First-principles data

Ga₃Al₂N₄P [No. 8] by SevenNet-l3i5 (machine-learned potential) -> volume 12.6 Å3/atom
Al₄NAs₃ [No. 38], biaxial ε∥ = +1.5%, (001) plane by mBEEF -> volume 19.4 Å3/atom
CsLaPbF₆ (cesium lanthanum lead fluoride) [No. 143] by r²SCAN -> volume 17.1 Å3/atom
monocalcium aluminate [No. 11] by MS1 -> volume 10.5 Å3/atom; vs measured: CaAl2O4 (P21/c): volume = 12.76 Å³/atom (diffraction)